Relaxed structures from a DFT study of Ni on Ge's site in GeSe2 (I-42d)

They can include metastable forms and reference structures, such as a clean host or a free molecule. Learned potentials proposed many of the starting structures, and made any amorphous part.

A periodic cell (Ge15NiSe32, charge -2, net moment 2 μB), relaxed in r2SCAN+rVV10:
48
Lattice="-11.5864 0 0 0 -11.5864 0 -5.7932 -5.7932 9.6418" pbc="T T T"
Ge -11.595 -5.789 0.033
Ge -5.794 -5.792 0.017
Se -10.211 -10.2 1.117
Se -1.404 -1.386 1.095
Se -4.345 -10.147 1.225
Se -7.235 -7.258 1.206
Se -1.427 -7.236 1.244
Se -10.177 -4.342 1.24
Se -4.343 -4.346 1.215
Se -7.218 -1.446 1.213
Ge -11.509 -8.757 2.334
Ge -11.686 -2.812 2.32
Ge -5.807 -8.721 2.423
Ge -5.773 -2.877 2.425
Se -10.12 -13.028 3.517
Se -13.04 -10.131 3.562
Se -10.162 -7.266 3.64
Se -4.361 -7.28 3.626
Se -13.007 -4.305 3.648
Se -7.225 -4.308 3.627
Se -4.332 -13.057 3.662
Se -7.261 -10.127 3.657
Ge -14.434 -8.694 4.805
Ge -8.694 -8.654 4.848
Ge -8.753 -2.887 4.785
Ge -14.479 -2.929 4.867
Se -12.998 -7.197 5.92
Se -10.174 -4.393 5.913
Se -7.284 -13.054 6.008
Se -10.13 -10.138 6.042
Se -4.314 -10.134 6.014
Se -13.041 -13.033 6.058
Se -7.267 -7.225 6.077
Se -4.307 -4.363 6.107
Ge -14.493 -11.583 7.246
Ge -8.687 -11.593 7.232
Ge -14.475 -5.897 7.282
Ge -8.681 -5.683 7.261
Se -12.995 -15.961 8.392
Se -7.24 -10.153 8.435
Se -10.153 -7.203 8.387
Se -7.375 -15.875 8.528
Se -15.939 -13.022 8.451
Se -10.116 -13.025 8.476
Se -13.051 -10.144 8.473
Se -15.772 -7.282 8.566
Ni -5.799 -5.791 9.429
Ge -11.574 -5.792 9.629

A periodic cell (Ge15NiSe32, charge -2, net moment 4 μB), relaxed in r2SCAN+rVV10 with forces of up to 0.10 eV/Å left:
48
Lattice="-11.5864 0 0 0 -11.5864 0 -5.7932 -5.7932 9.6418" pbc="T T T"
Ge -5.798 -11.588 0.045
Ge -11.593 -5.793 0.066
Se -10.217 -10.175 1.068
Se -4.359 -4.336 1.123
Se -1.392 -1.403 1.105
Se -7.188 -7.228 1.158
Se -4.339 -10.149 1.252
Se -1.44 -7.25 1.261
Se -10.158 -4.341 1.258
Se -7.249 -1.439 1.252
Ge -11.561 -8.779 2.372
Ge -5.754 -8.644 2.421
Ge -5.827 -2.951 2.408
Ge -11.612 -2.804 2.379
Se -4.325 -13.097 3.558
Se -10.114 -13.037 3.608
Se -13.031 -10.149 3.628
Se -7.245 -10.079 3.578
Se -10.172 -7.281 3.599
Se -13.005 -4.314 3.6
Se -4.319 -7.244 3.655
Se -7.24 -4.34 3.657
Ge -8.687 -8.655 4.821
Ge -2.905 -2.935 4.815
Ge -14.439 -8.694 4.916
Ge -8.716 -14.484 4.958
Se -7.118 -12.838 5.933
Se -12.94 -7.071 5.94
Se -10.293 -4.55 5.928
Se -13.082 -13.058 6.041
Se -4.429 -10.249 5.966
Se -10.098 -10.12 6.04
Se -7.285 -7.256 6.094
Se -4.328 -4.326 6.082
Ge -14.558 -11.617 7.222
Ge -8.604 -11.552 7.206
Ge -8.751 -5.749 7.249
Ge -14.461 -5.816 7.259
Se -7.245 -15.965 8.415
Se -10.089 -13.029 8.354
Se -13.053 -10.164 8.37
Se -15.929 -7.205 8.424
Se -13.056 -15.94 8.519
Se -15.931 -13.044 8.528
Se -7.252 -10.125 8.534
Se -10.121 -7.233 8.526
Ni -5.806 -5.8 9.535
Ge -11.558 -11.593 9.553

A periodic cell (Ge15NiSe32, net moment 2 μB), relaxed in r2SCAN+rVV10 with forces of up to 0.11 eV/Å left:
48
Lattice="-11.5864 0 0 0 -11.5864 0 -5.7932 -5.7932 9.6418" pbc="T T T"
Ge -5.785 -11.566 0.007
Ge -5.795 -5.801 0.027
Se -10.21 -10.143 1.035
Se -1.411 -1.448 1.023
Se -4.338 -10.156 1.246
Se -7.232 -7.263 1.224
Se -1.466 -7.235 1.202
Se -10.161 -4.36 1.192
Se -4.352 -4.34 1.21
Se -7.224 -1.421 1.216
Ge -11.595 -8.733 2.337
Ge -11.626 -2.873 2.331
Ge -5.782 -8.691 2.437
Ge -5.781 -2.872 2.411
Se -10.147 -13.025 3.533
Se -4.262 -13.043 3.58
Se -13.031 -10.156 3.591
Se -10.181 -7.284 3.589
Se -4.319 -7.26 3.631
Se -13.008 -4.335 3.609
Se -7.219 -4.306 3.624
Se -7.241 -10.114 3.655
Ge -14.435 -8.688 4.827
Ge -8.706 -8.669 4.837
Ge -14.466 -2.927 4.834
Ge -8.739 -2.887 4.782
Se -7.28 -13.087 6.039
Se -13.038 -13.038 6.036
Se -10.138 -10.154 6.019
Se -13.03 -7.216 6.047
Se -7.268 -7.22 6.047
Se -10.148 -4.373 5.978
Se -4.313 -10.094 6.061
Se -4.344 -4.344 6.056
Ge -14.48 -11.594 7.242
Ge -8.696 -11.592 7.227
Ge -14.491 -5.793 7.291
Ge -8.688 -5.743 7.264
Se -13.011 -15.915 8.439
Se -15.954 -13.039 8.411
Se -7.223 -10.152 8.403
Se -10.14 -7.216 8.437
Se -7.228 -15.966 8.538
Se -10.128 -13.022 8.46
Se -13.041 -10.162 8.469
Se -15.91 -7.181 8.59
Ge -5.804 -11.601 9.632
Ni -5.808 -5.799 9.602

A periodic cell (Ge15NiSe32, net moment 4 μB), relaxed in r2SCAN+rVV10:
48
Lattice="-11.5864 0 0 0 -11.5864 0 -5.7932 -5.7932 9.6418" pbc="T T T"
Ge -5.8 -5.797 0.015
Ge -0.004 -5.797 0.007
Se -10.195 -10.185 1.143
Se -1.411 -1.414 1.101
Se -4.338 -10.153 1.224
Se -7.235 -7.26 1.21
Se -1.438 -7.276 1.192
Se -10.167 -4.322 1.193
Se -4.359 -4.34 1.207
Se -7.238 -1.429 1.192
Ge -11.555 -8.716 2.396
Ge -5.779 -8.688 2.419
Ge -11.643 -2.871 2.372
Ge -5.799 -2.881 2.401
Se -10.153 -13.027 3.567
Se -4.316 -13.049 3.597
Se -13.008 -10.151 3.619
Se -7.239 -10.109 3.634
Se -4.317 -7.266 3.621
Se -10.155 -7.25 3.632
Se -13.025 -4.345 3.624
Se -7.243 -4.307 3.62
Ge -8.733 -14.465 4.804
Ge -14.448 -8.705 4.827
Ge -8.683 -8.659 4.839
Ge -2.907 -2.923 4.824
Se -13.045 -13.059 6.029
Se -7.27 -13.065 6.04
Se -10.13 -10.133 6.019
Se -4.325 -10.136 6.031
Se -13.019 -7.226 6.005
Se -7.235 -7.22 6.044
Se -10.159 -4.357 5.983
Se -4.355 -4.358 6.034
Ge -14.485 -11.607 7.228
Ge -8.692 -11.575 7.228
Ge -14.494 -5.824 7.234
Ge -8.671 -5.732 7.228
Se -13.051 -15.944 8.435
Se -15.951 -13.034 8.43
Se -13.048 -10.168 8.447
Se -7.225 -10.144 8.427
Se -10.107 -7.197 8.438
Se -7.199 -15.974 8.501
Se -10.126 -13.012 8.451
Se -15.943 -7.18 8.5
Ge -11.581 -17.364 9.637
Ni -5.787 -5.793 9.626

A periodic cell (Ge15NiSe32, charge +2), relaxed in r2SCAN+rVV10:
48
Lattice="-11.5864 0 0 0 -11.5864 0 -5.7932 -5.7932 9.6418" pbc="T T T"
Ge -11.594 -5.783 0.029
Ge -5.808 -5.804 0.001
Se -10.234 -10.249 1.111
Se -1.364 -1.326 1.102
Se -4.331 -10.174 1.22
Se -7.244 -7.266 1.195
Se -1.457 -7.319 1.16
Se -10.136 -4.304 1.185
Se -4.373 -4.34 1.196
Se -7.263 -1.399 1.184
Ge -11.611 -8.751 2.413
Ge -5.786 -8.688 2.398
Ge -5.816 -2.869 2.373
Ge -11.573 -2.84 2.383
Se -4.27 -13.029 3.528
Se -10.12 -12.996 3.608
Se -13.041 -10.188 3.644
Se -7.265 -10.125 3.596
Se -10.174 -7.282 3.594
Se -4.318 -7.261 3.599
Se -13.001 -4.322 3.58
Se -7.221 -4.301 3.628
Ge -8.712 -14.471 4.822
Ge -14.465 -8.695 4.836
Ge -8.679 -8.669 4.836
Ge -2.911 -2.923 4.801
Se -13.068 -13.067 6.039
Se -10.109 -10.155 6.02
Se -13.023 -7.209 6.017
Se -7.213 -7.203 6.005
Se -10.148 -4.367 6.015
Se -4.383 -4.353 6.011
Se -7.243 -13.114 6.113
Se -4.35 -10.085 6.083
Ge -14.506 -11.61 7.246
Ge -14.498 -5.782 7.226
Ge -8.664 -5.766 7.228
Ge -8.675 -11.579 7.259
Se -15.984 -13.04 8.443
Se -13.043 -10.168 8.427
Se -13.063 -15.927 8.451
Se -10.124 -13.027 8.452
Se -7.222 -10.121 8.455
Se -15.963 -7.183 8.526
Se -10.062 -7.229 8.474
Se -7.208 -15.964 8.577
Ge -11.579 -5.786 9.62
Ni -5.78 -5.793 9.57

A periodic cell (Ge15NiSe32, charge +2, net moment 2 μB), relaxed in r2SCAN+rVV10:
48
Lattice="-11.5864 0 0 0 -11.5864 0 -5.7932 -5.7932 9.6418" pbc="T T T"
Ge -11.592 -5.812 0.04
Ge -5.808 -5.798 0.033
Se -1.403 -1.305 1.022
Se -10.188 -10.342 1.136
Se -4.332 -10.156 1.22
Se -1.444 -7.363 1.164
Se -7.238 -7.266 1.231
Se -10.164 -4.322 1.214
Se -4.367 -4.331 1.215
Se -7.251 -1.389 1.184
Ge -11.614 -2.81 2.341
Ge -11.587 -8.811 2.391
Ge -5.769 -8.681 2.431
Ge -5.804 -2.852 2.387
Se -10.149 -12.973 3.582
Se -4.3 -12.993 3.557
Se -7.197 -10.147 3.65
Se -10.149 -7.337 3.567
Se -4.281 -7.253 3.601
Se -13.046 -4.277 3.551
Se -7.234 -4.294 3.607
Se -13.022 -10.214 3.672
Ge -2.929 -14.471 4.811
Ge -14.435 -8.69 4.84
Ge -8.661 -8.706 4.836
Ge -8.751 -2.893 4.786
Se -10.214 -4.393 5.919
Se -10.103 -10.174 6.025
Se -12.989 -7.193 6.005
Se -7.236 -7.191 6.001
Se -4.382 -4.367 5.988
Se -7.281 -13.184 6.149
Se -13.077 -13.047 6.056
Se -4.327 -10.041 6.123
Ge -14.467 -5.765 7.203
Ge -8.73 -5.756 7.173
Ge -14.501 -11.586 7.278
Ge -8.687 -11.601 7.28
Se -13.052 -15.891 8.43
Se -7.271 -15.962 8.512
Se -15.958 -13.042 8.454
Se -10.133 -13.033 8.487
Se -13.029 -10.154 8.455
Se -7.211 -10.151 8.452
Se -10.073 -7.219 8.478
Se -15.856 -7.144 8.594
Ni -5.798 -5.765 9.526
Ge -11.582 -17.343 9.618

A periodic cell (Ge15NiSe32, charge -4, net moment 2 μB), relaxed in r2SCAN+rVV10 with forces of up to 0.14 eV/Å left:
48
Lattice="-11.5864 0 0 0 -11.5864 0 -5.7932 -5.7932 9.6418" pbc="T T T"
Ge -11.586 -5.785 0.081
Ni -11.609 -11.636 0.242
Se -7.188 -7.174 0.975
Se -4.361 -4.393 0.994
Se -10.141 -9.976 1.08
Se -4.407 -10.149 1.213
Se -1.546 -1.58 1.159
Se -7.154 -1.448 1.22
Se -1.381 -7.144 1.432
Se -10.222 -4.335 1.357
Ge -5.909 -8.601 2.266
Ge -5.659 -2.988 2.287
Ge -11.475 -8.707 2.437
Ge -11.758 -2.883 2.451
Se -4.37 -7.224 3.471
Se -7.205 -4.35 3.487
Se -10.149 -13.069 3.558
Se -4.325 -13.08 3.61
Se -13.044 -10.107 3.591
Se -7.264 -10.1 3.561
Se -10.174 -7.289 3.842
Se -13.021 -4.31 3.886
Ge -2.98 -8.684 4.731
Ge -8.622 -2.894 4.719
Ge -8.671 -8.75 4.92
Ge -14.502 -14.421 4.968
Se -7.122 -12.981 5.75
Se -4.469 -10.17 5.802
Se -13.168 -7.213 5.933
Se -10.011 -4.387 5.915
Se -7.216 -7.321 6.13
Se -13.12 -12.89 6.193
Se -10.03 -10.273 6.171
Se -4.361 -4.266 6.192
Ge -8.537 -11.832 7.283
Ge -14.636 -11.36 7.303
Ge -14.583 -5.877 7.33
Ge -8.568 -5.704 7.288
Se -10.131 -7.203 8.338
Se -13.012 -15.964 8.367
Se -16.004 -12.981 8.416
Se -7.179 -10.202 8.4
Se -7.13 -16.011 8.527
Se -9.578 -13.38 8.586
Se -13.567 -9.839 8.628
Se -15.982 -7.182 8.584
Ge -11.565 -11.572 9.024
Ge -11.57 -5.801 9.576

A periodic cell (Ge15NiSe32, charge -4, net moment 4 μB), relaxed in r2SCAN+rVV10:
48
Lattice="-11.5864 0 0 0 -11.5864 0 -5.7932 -5.7932 9.6418" pbc="T T T"
Ge -0.027 -5.793 0.013
Se -7.224 -7.212 1.136
Se -4.339 -4.355 1.114
Se -10.199 -10.184 1.182
Se -4.378 -10.167 1.216
Se -10.231 -4.329 1.244
Se -7.134 -1.449 1.17
Se -1.442 -1.387 1.156
Se -1.367 -7.218 1.332
Ge -11.438 -8.715 2.441
Ge -5.921 -8.713 2.361
Ge -5.679 -2.917 2.354
Ge -11.731 -2.84 2.363
Se -10.101 -13.059 3.469
Se -4.368 -7.282 3.482
Se -7.207 -4.339 3.486
Se -13.054 -10.099 3.569
Se -4.335 -13.056 3.685
Se -7.257 -10.104 3.693
Se -10.125 -7.296 3.791
Se -13.015 -4.286 3.76
Ge -8.667 -2.902 4.698
Ge -2.935 -8.679 4.755
Ge -14.489 -14.465 4.964
Ge -8.681 -8.723 5.132
Se -7.225 -13.04 5.877
Se -4.417 -10.14 5.895
Se -13.093 -7.195 5.907
Se -10.068 -4.357 5.899
Se -7.088 -6.997 6.021
Se -13.049 -12.897 6.098
Se -4.386 -4.359 6.118
Se -10.31 -10.488 6.161
Ge -8.545 -5.623 7.249
Ge -8.724 -11.808 7.267
Ge -14.547 -11.431 7.261
Ge -14.549 -5.893 7.286
Se -12.993 -15.979 8.332
Se -7.259 -10.23 8.348
Se -10.088 -7.171 8.283
Se -15.973 -12.988 8.386
Se -7.352 -15.821 8.638
Se -13.377 -9.943 8.593
Se -9.801 -13.322 8.664
Se -15.781 -7.258 8.65
Ge -11.564 -11.609 9.34
Ni -5.817 -5.778 9.525
Ge -11.531 -5.797 9.553

A periodic cell (Ge15NiSe32, charge -3, net moment 1 μB), relaxed in r2SCAN+rVV10 with forces of up to 0.13 eV/Å left:
48
Lattice="-11.5864 0 0 0 -11.5864 0 -5.7932 -5.7932 9.6418" pbc="T T T"
Ge -11.601 -5.803 0.055
Se -10.182 -10.022 0.95
Se -4.314 -10.13 1.173
Se -7.226 -7.246 1.175
Se -4.339 -4.333 1.202
Se -7.208 -1.428 1.201
Se -1.482 -1.41 1.172
Se -1.453 -7.188 1.298
Se -10.209 -4.333 1.256
Ge -11.49 -8.746 2.31
Ge -5.801 -8.73 2.382
Ge -5.773 -2.869 2.417
Ge -11.763 -2.841 2.35
Se -10.149 -13.054 3.514
Se -13.042 -10.146 3.526
Se -7.287 -10.124 3.601
Se -4.366 -7.296 3.605
Se -7.23 -4.307 3.605
Se -4.351 -13.071 3.689
Se -10.16 -7.248 3.659
Se -13.023 -4.34 3.748
Ge -14.421 -8.71 4.774
Ge -8.68 -8.642 4.832
Ge -8.747 -2.879 4.784
Ge -14.511 -14.535 4.919
Se -12.998 -7.221 5.885
Se -10.141 -4.389 5.938
Se -7.264 -13.044 5.998
Se -10.114 -10.142 6.023
Se -4.33 -10.128 5.979
Se -13.07 -13.011 6.07
Se -7.24 -7.251 6.072
Se -4.339 -4.349 6.178
Ge -14.523 -11.553 7.249
Ge -8.668 -11.586 7.218
Ge -14.501 -5.946 7.302
Ge -8.629 -5.679 7.278
Se -12.99 -15.978 8.374
Se -7.218 -10.157 8.427
Se -10.153 -7.213 8.35
Se -7.268 -15.947 8.525
Se -15.908 -13.02 8.495
Se -10.102 -13.011 8.465
Se -13.073 -10.109 8.476
Se -15.813 -7.297 8.589
Ge -11.587 -11.562 9.632
Ni -17.35 -5.875 9.6
Ge -11.553 -5.792 9.599

A periodic cell (Ge15NiSe32, charge -3, net moment 3 μB), relaxed in r2SCAN+rVV10:
48
Lattice="-11.5864 0 0 0 -11.5864 0 -5.7932 -5.7932 9.6418" pbc="T T T"
Ge -5.787 -11.597 0.059
Ge -11.592 -5.783 0.061
Se -10.243 -10.223 1.031
Se -1.377 -1.374 1.058
Se -7.188 -7.237 1.172
Se -4.341 -4.345 1.155
Se -4.335 -10.142 1.266
Se -1.427 -7.241 1.262
Se -10.176 -4.345 1.276
Se -7.227 -1.444 1.289
Ge -11.527 -8.816 2.305
Ge -11.645 -2.753 2.335
Ge -5.774 -8.673 2.44
Ge -5.804 -2.948 2.45
Se -4.338 -13.077 3.621
Se -10.115 -13.031 3.589
Se -13.036 -10.134 3.603
Se -7.247 -10.11 3.608
Se -10.152 -7.313 3.559
Se -13.024 -4.278 3.579
Se -4.345 -7.26 3.675
Se -7.234 -4.321 3.684
Ge -8.697 -8.67 4.82
Ge -14.481 -2.926 4.839
Ge -14.41 -8.679 4.895
Ge -8.772 -14.496 4.982
Se -10.376 -4.615 5.849
Se -7.139 -12.824 5.925
Se -12.906 -7.087 5.886
Se -4.371 -10.215 5.973
Se -13.069 -13.04 6.064
Se -10.104 -10.126 6.061
Se -7.326 -7.239 6.087
Se -4.274 -4.351 6.118
Ge -8.591 -11.55 7.221
Ge -8.821 -5.723 7.228
Ge -14.54 -11.6 7.252
Ge -14.406 -5.867 7.28
Se -7.426 -15.888 8.387
Se -10.073 -13.017 8.398
Se -13.052 -10.145 8.422
Se -13.015 -15.944 8.513
Se -15.914 -13.041 8.535
Se -15.765 -7.275 8.475
Se -10.146 -7.244 8.525
Se -7.265 -10.106 8.554
Ni -5.833 -5.789 9.326
Ge -11.555 -11.587 9.586

A periodic cell (Ge15NiSe32, charge -3, net moment 5 μB), relaxed in r2SCAN+rVV10:
48
Lattice="-11.5864 0 0 0 -11.5864 0 -5.7932 -5.7932 9.6418" pbc="T T T"
Ge -5.801 -0.022 0.029
Ge -11.595 -5.782 0.11
Se -10.229 -10.175 1.079
Se -4.351 -4.31 1.131
Se -1.372 -1.423 1.133
Se -4.384 -10.12 1.219
Se -7.227 -7.197 1.156
Se -1.446 -7.254 1.292
Se -10.159 -4.356 1.334
Se -7.229 -1.437 1.276
Ge -11.573 -8.79 2.393
Ge -5.836 -8.616 2.37
Ge -5.789 -2.975 2.407
Ge -11.587 -2.794 2.444
Se -4.312 -13.071 3.567
Se -13.05 -10.172 3.638
Se -7.253 -10.082 3.584
Se -10.202 -7.305 3.646
Se -4.341 -7.242 3.595
Se -7.254 -4.323 3.642
Se -10.098 -13.026 3.664
Se -13.005 -4.282 3.667
Ge -8.696 -8.682 4.847
Ge -14.493 -14.467 4.856
Ge -2.915 -8.704 4.853
Ge -8.644 -14.447 5.038
Se -6.954 -12.731 5.81
Se -4.473 -10.23 5.898
Se -13.018 -7.116 5.902
Se -10.252 -4.617 5.872
Se -13.109 -13.004 6.115
Se -10.046 -10.168 6.096
Se -7.271 -7.285 6.102
Se -4.34 -4.306 6.087
Ge -8.495 -11.633 7.187
Ge -14.491 -5.825 7.246
Ge -8.747 -5.78 7.243
Ge -14.596 -11.518 7.256
Se -9.858 -13.221 8.197
Se -7.255 -15.99 8.427
Se -13.251 -10.008 8.408
Se -15.948 -7.219 8.416
Se -13.054 -15.964 8.484
Se -15.958 -13.005 8.525
Se -10.118 -7.263 8.527
Se -7.261 -10.139 8.58
Ge -11.537 -11.603 9.376
Ni -5.807 -5.813 9.547

A periodic cell (Ge15NiSe32, charge -1, net moment 1 μB), relaxed in r2SCAN+rVV10:
48
Lattice="-11.5864 0 0 0 -11.5864 0 -5.7932 -5.7932 9.6418" pbc="T T T"
Ge -5.781 -11.581 0.014
Ge -5.789 -5.792 0.027
Se -10.235 -10.179 1.002
Se -1.382 -1.4 1.014
Se -4.346 -10.144 1.244
Se -7.233 -7.25 1.222
Se -1.458 -7.214 1.214
Se -10.16 -4.368 1.212
Se -4.336 -4.351 1.225
Se -7.212 -1.44 1.239
Ge -11.576 -8.759 2.286
Ge -11.639 -2.835 2.291
Ge -5.808 -8.713 2.436
Ge -5.76 -2.877 2.431
Se -10.126 -13.035 3.521
Se -4.295 -13.044 3.637
Se -13.042 -10.141 3.564
Se -10.188 -7.305 3.584
Se -4.356 -7.267 3.63
Se -13.005 -4.293 3.61
Se -7.213 -4.314 3.628
Se -7.274 -10.123 3.655
Ge -14.436 -8.682 4.806
Ge -8.719 -8.668 4.843
Ge -8.741 -2.898 4.782
Ge -14.461 -14.503 4.859
Se -10.16 -4.389 5.945
Se -7.289 -13.078 6.033
Se -10.143 -10.152 6.04
Se -4.298 -10.105 6.042
Se -13.015 -7.213 5.992
Se -13.031 -13.028 6.06
Se -7.286 -7.214 6.054
Se -4.3 -4.362 6.09
Ge -8.693 -11.594 7.237
Ge -14.48 -11.58 7.256
Ge -14.476 -5.851 7.317
Ge -8.696 -5.718 7.283
Se -12.986 -15.939 8.421
Se -15.938 -13.033 8.433
Se -7.229 -10.143 8.409
Se -10.155 -7.218 8.423
Se -10.126 -13.027 8.471
Se -13.036 -10.141 8.476
Se -7.379 -15.899 8.598
Se -15.772 -7.246 8.67
Ni -5.812 -5.797 9.41
Ge -5.803 -11.589 9.638

A periodic cell (Ge15NiSe32, charge -1, net moment 3 μB), relaxed in r2SCAN+rVV10 with forces of up to 0.12 eV/Å left:
48
Lattice="-11.5864 0 0 0 -11.5864 0 -5.7932 -5.7932 9.6418" pbc="T T T"
Ge -5.797 -5.794 0.011
Ge -0.009 -5.792 0.015
Se -10.189 -10.164 1.128
Se -1.424 -1.413 1.121
Se -4.348 -10.151 1.214
Se -7.233 -7.26 1.202
Se -1.433 -7.243 1.226
Se -10.177 -4.337 1.219
Se -4.36 -4.338 1.209
Se -7.226 -1.437 1.194
Ge -11.543 -8.731 2.369
Ge -5.789 -8.7 2.416
Ge -5.796 -2.881 2.415
Ge -11.655 -2.846 2.36
Se -10.131 -13.031 3.552
Se -4.323 -13.049 3.616
Se -13.033 -10.142 3.586
Se -7.246 -10.123 3.629
Se -10.162 -7.255 3.628
Se -4.334 -7.269 3.619
Se -13.007 -4.331 3.64
Se -7.239 -4.315 3.623
Ge -8.732 -14.469 4.803
Ge -14.445 -8.7 4.817
Ge -8.687 -8.661 4.827
Ge -14.487 -2.924 4.833
Se -7.271 -13.055 6.03
Se -13.049 -13.041 6.032
Se -10.124 -10.138 6.019
Se -4.323 -10.128 6.027
Se -13.033 -7.214 5.992
Se -10.139 -4.369 5.987
Se -7.247 -7.244 6.053
Se -4.343 -4.337 6.062
Ge -14.489 -11.594 7.232
Ge -8.69 -11.583 7.229
Ge -14.508 -5.835 7.26
Ge -8.651 -5.731 7.253
Se -13.021 -15.952 8.413
Se -15.948 -13.025 8.434
Se -7.237 -10.148 8.43
Se -10.124 -7.213 8.41
Se -7.202 -15.975 8.493
Se -10.129 -13.019 8.453
Se -13.047 -10.156 8.453
Se -15.932 -7.196 8.495
Ge -11.575 -5.791 9.621
Ni -5.789 -5.804 9.627

A periodic cell (Ge15NiSe32, charge +1, net moment 1 μB), relaxed in r2SCAN+rVV10:
48
Lattice="-11.5864 0 0 0 -11.5864 0 -5.7932 -5.7932 9.6418" pbc="T T T"
Ge -5.784 -11.569 0.003
Ge -11.588 -5.799 0.013
Ge -5.805 -5.807 0.051
Se -10.222 -10.32 1.104
Se -1.382 -1.288 1.053
Se -4.334 -10.166 1.246
Se -7.242 -7.28 1.237
Se -1.444 -7.295 1.177
Se -10.155 -4.309 1.179
Se -4.361 -4.34 1.229
Se -7.24 -1.411 1.204
Ge -11.598 -2.807 2.324
Ge -11.603 -8.791 2.352
Ge -5.773 -8.694 2.444
Ge -5.8 -2.865 2.408
Se -10.149 -7.343 3.542
Se -13.025 -4.271 3.542
Se -10.125 -13.005 3.58
Se -4.294 -13.01 3.573
Se -13.047 -10.175 3.631
Se -7.22 -10.15 3.647
Se -4.315 -7.252 3.63
Se -7.224 -4.306 3.629
Ge -2.896 -14.473 4.814
Ge -14.439 -8.675 4.843
Ge -8.683 -8.709 4.831
Ge -8.748 -2.91 4.803
Se -10.209 -4.403 5.938
Se -13.044 -13.03 6.038
Se -10.128 -10.165 6.031
Se -12.99 -7.191 6.006
Se -7.264 -7.213 6.013
Se -4.338 -4.337 6.023
Se -7.283 -13.151 6.115
Se -4.317 -10.053 6.113
Ge -14.457 -5.769 7.232
Ge -8.732 -5.765 7.198
Ge -14.486 -11.596 7.259
Ge -8.697 -11.6 7.259
Se -15.956 -13.04 8.438
Se -7.221 -10.15 8.428
Se -7.288 -15.961 8.505
Se -13.023 -15.909 8.451
Se -10.134 -13.023 8.486
Se -13.035 -10.174 8.475
Se -10.088 -7.231 8.485
Se -15.881 -7.149 8.559
Ni -5.813 -5.767 9.491

A periodic cell (Ge15NiSe32, charge +1, net moment 3 μB), relaxed in r2SCAN+rVV10:
48
Lattice="-11.5864 0 0 0 -11.5864 0 -5.7932 -5.7932 9.6418" pbc="T T T"
Ge -5.799 -5.795 0.012
Se -1.409 -1.46 1.027
Se -10.191 -10.159 1.058
Se -4.346 -10.15 1.229
Se -7.225 -7.258 1.221
Se -1.445 -7.266 1.185
Se -10.157 -4.348 1.203
Se -4.365 -4.34 1.207
Se -7.229 -1.411 1.208
Ge -11.586 -8.723 2.376
Ge -5.78 -8.684 2.439
Ge -11.624 -2.89 2.371
Ge -5.79 -2.87 2.405
Se -10.172 -13.016 3.568
Se -4.278 -13.02 3.568
Se -13.002 -10.169 3.62
Se -7.231 -10.127 3.648
Se -10.159 -7.271 3.598
Se -4.309 -7.25 3.62
Se -13.044 -4.349 3.598
Se -7.235 -4.307 3.612
Ge -14.448 -8.699 4.818
Ge -8.687 -8.677 4.835
Ge -8.729 -2.876 4.787
Ge -2.901 -2.913 4.817
Se -13.054 -13.052 6.039
Se -10.119 -10.148 6.028
Se -13.027 -7.24 6.044
Se -7.256 -7.204 6.035
Se -10.157 -4.36 5.971
Se -4.35 -4.365 6.024
Se -7.275 -13.089 6.064
Se -4.316 -10.109 6.058
Ge -8.704 -5.751 7.238
Ge -14.479 -11.598 7.253
Ge -8.695 -11.585 7.254
Ge -14.48 -5.79 7.253
Se -13.036 -15.906 8.432
Se -15.948 -13.047 8.427
Se -7.211 -10.137 8.416
Se -10.135 -7.215 8.438
Se -7.238 -15.963 8.542
Se -10.132 -13.032 8.458
Se -13.039 -10.152 8.454
Se -15.908 -7.182 8.579
Ge -11.585 -17.353 9.636
Ge -5.791 -11.595 9.636
Ni -5.801 -5.796 9.611

A periodic cell (Ge15NiSe32, charge -3, net moment 3 μB), relaxed in r2SCAN+rVV10 with forces of up to 0.14 eV/Å left:
48
Lattice="-11.5864 0 0 0 -11.5864 0 -5.7932 -5.7932 9.6418" pbc="T T T"
Ge -5.821 -5.817 0.061
Se -10.213 -4.334 1.148
Se -1.438 -1.373 1.099
Se -10.204 -10.181 1.151
Se -4.345 -10.128 1.19
Se -1.418 -7.22 1.241
Se -4.363 -4.336 1.221
Se -7.179 -1.405 1.157
Se -7.255 -7.25 1.281
Ge -11.714 -2.83 2.278
Ge -11.46 -8.693 2.369
Ge -5.765 -2.829 2.409
Ge -5.857 -8.782 2.463
Se -10.125 -13.049 3.443
Se -13.04 -10.09 3.535
Se -4.367 -7.296 3.584
Se -7.227 -4.274 3.569
Se -4.332 -13.037 3.682
Se -7.271 -10.118 3.746
Se -10.135 -7.251 3.686
Se -13.018 -4.282 3.655
Ge -14.443 -8.679 4.794
Ge -8.76 -2.874 4.752
Ge -14.478 -14.492 4.907
Ge -8.707 -8.644 5.083
Se -13.01 -7.197 5.931
Se -10.153 -4.35 5.929
Se -7.341 -13.055 6.023
Se -12.999 -12.959 6.024
Se -10.361 -10.394 5.995
Se -4.307 -10.112 6.028
Se -7.103 -6.928 5.992
Se -4.352 -4.384 6.071
Ge -14.471 -11.561 7.247
Ge -8.839 -11.644 7.225
Ge -8.584 -5.611 7.245
Ge -14.5 -5.881 7.272
Se -12.975 -15.953 8.337
Se -7.312 -10.18 8.349
Se -10.111 -7.174 8.285
Se -15.959 -13.012 8.391
Se -10.124 -13.089 8.612
Se -13.094 -10.144 8.561
Se -15.758 -7.242 8.615
Se -7.42 -15.81 8.654
Ni -5.81 -5.756 9.463
Ge -5.847 -11.579 9.606
Ge -11.523 -5.779 9.562
